Calculated properties

Formula & Symmetry & Case & Functional & Volume per atom [Å³/atom] & expt. \\
\hline
Ge5Si & P-3m1 & - & GFN1-xTB (tight binding) & 24.0 & - \\
CaGa2 & R-3m & - & LDA & 23.0 & - \\
In$_{2}$AlSb$_{2}$As & P3m1, no. 156 & - & PET-MAD-S 1.6 (machine-learned potential) & 30.8 & - \\
PtCo$_{3}$Si$_{4}$ & R3, no. 146 & - & MACE-MPA-0 (machine-learned potential) & 11.7 & - \\
Sb & Pm$\bar{3}$m, no. 221 & - & LDA+SOC & 28.3 & volume = 31.55 Å³/atom (diffraction) \\
ordered Ge$_{0.5}$Si$_{0.5}$C & P3m1, no. 156 & (0001) in-plane biaxial strain of +2% & GFN1-xTB (tight binding) & 12.2 & - \\
PdNi & P-6m2 & +2.25% biaxial strain in the (10-10) plane & AM05 & 13.0 & - \\
ordered Hf$_{0.75}$Zr$_{0.25}$O$_{2}$ & P$\bar{4}$m2, no. 115 & (100) in-plane biaxial strain of +3% & PBEsol & 11.3 & - \\
Gd$_{2}$MnIn$_{2}$Ga$_{6}$ & P4/mmm, no. 123 & - & PBE+U & 20.6 & - \\
SnSi3O8 & P3 & at 1.5 GPa & r2SCAN & 16.8 & - \\
CuO & P4$_{2}$/mmc, no. 131 & - & r2SCAN & 10.8 & CuO (C2/c): volume = 10.11 Å³/atom (diffraction) \\
wurtzite Si$_{0.5}$Ge$_{0.5}$ & - & at a pressure of 4 GPa & LDA & 19.8 & - \\
CuCr$_{4}$AlTe$_{8}$ & F$\bar{4}$3m, no. 216 & uniaxial strain ε = -2.4% along [110] & PBE & 26.1 & - \\
TaAl$_{2}$ & Cmmm, no. 65 & - & PET-OMAD-S (machine-learned potential) & 15.8 & - \\
WMo$_{2}$VSe$_{8}$ & P$\bar{6}$m2, no. 187 & - & PBE+D3(BJ) & 19.6 & - \\
In3GaP4 & P-43m & -1% uniaxial strain along [111] & PBEsol & 23.8 & - \\